Computed values

formula & symmetry & observed & method & atomic volume [A^3/atom] \\
\hline
ω-Zr & P6/mmm & Zr (Im-3m): volume = 23.72 Å³/atom (diffraction) & EAM (force field) & 23.3 \\
Bi5SbSeTe8 & Cm & - & PBE+D3(BJ) & 32.5 \\
orthorhombic Cd$_2$ZnS$_2$Se & Imm2 & - & Stillinger-Weber (force field) & 24.1 \\
alpha-quartz SiO2 & P3221 & volume = 12.55 Å³/atom (diffraction) & Tersoff (force field) & 13.7 \\
CsCdIBr2 & P4/mmm & - & DFT (PBEsol) & 35.6 \\
monoclinic ordered In$_{0.25}$Ga$_{0.25}$Al$_{0.5}$N & Pm & - & PBE+D3(BJ) & 11.9 \\
tetragonal ScVMnCo & P4mm & - & DFT (PBEsol) & 12.9 \\
orthorhombic ordered PbHf$_{0.5}$Zr$_{0.5}$O$_3$ & Imm2 & - & DFT (PBEsol) & 14.3 \\
Sr3CdIn2Al6Sb3 & P31m & - & DFT (PBEsol) & 27.4 \\
monoclinic ordered Ta$_{0.5}$Nb$_{0.5}$WSe$_{0.5}$S$_{3.5}$ & Pm & - & PBE+D3(BJ) & 18.3 \\
CuAu-ordered Al$_{0.5}$Ga$_{0.5}$As & - & - & PW91 & 23.7 \\
trigonal PbSiC$_2$ & P3m1 & - & DFT (r2SCAN) & 14.1 \\
tetragonal KNi$_2$Se$_2$ & I4/mmm & volume = 20.49 Å³/atom (diffraction) & DFT (PBEsol) & 19.2 \\
trigonal Mg$_3$STe$_2$ & P3m1 & - & DFT (PBEsol) & 29.4 \\
monoclinic Zr$_3$SiO$_8$ & P2/m & - & DFT (r2SCAN) & 11.6 \\
trigonal Gd$_3$Sc$_4$InO$_{12}$ & P3m1 & - & MACE-MPA-0 (machine-learned potential) & 12.7 \\